SrAl2O4 [Pc] / r²SCAN / density 3.24 g/cm³ / energy above competing phases 116 meV/atom / cohesive energy 6.11 eV/atom
FeSn2S5 [C2221] / r²SCAN / largest atomic moment 3.21 μB / magnetisation 0.00 T / lead of parallel spins over the best other order -182 meV per magnetic atom
Hf9Re4Sn [P63/mmc] / r²SCAN / density 14.40 g/cm³ / cohesive energy 6.78 eV/atom / states at Fermi level 0.606 per eV per atom
LaMg3P3 [P-31m] / r²SCAN / energy of formation -1.05 eV per atom
MnO2 [Pbcn] / r²SCAN / largest atomic moment 2.37 μB / magnetisation 0.00 T / lead of parallel spins over the best other order -46.7 meV per magnetic atom [experiment: MnO2 (P42/mnm): ordered moment 2.34 μB (for Mn)]
MgAs2O6 [P-31m] / PBE / density 4.79 g/cm³ / cohesive energy 4.48 eV/atom
CoSO4 [Cmcm] / PBEsol+U+V / d share of the valence-band top by PBEsol+U+V 3 % / mean U by linear response 8.24 eV / mean V to the ligands by linear response 1.14 eV
C15 LaAl2 / BEEF-vdW / net moment 0.00 μB per atom
Pb2Cu(BO3)2 [C2/m] / r2SCAN+rVV10 / largest atomic moment 0.63 μB / magnetisation 0.00 T / lead of parallel spins over the best other order -63 meV per magnetic atom
ZrNbSi [I4/mmm] / r²SCAN / net moment 0.00 μB per atom
Sr2MnFeO6 [Fm-3m] / r2SCAN+U / largest atomic moment 3.60 μB / magnetisation 0.78 T / size of the spin polarisation at Fermi level 22 % / lead of parallel spins over the best other order 38 meV per magnetic atom
Sc3Hf3CoGa2 [P-62m] / PBE / shear modulus 44 GPa / Young's modulus 114 GPa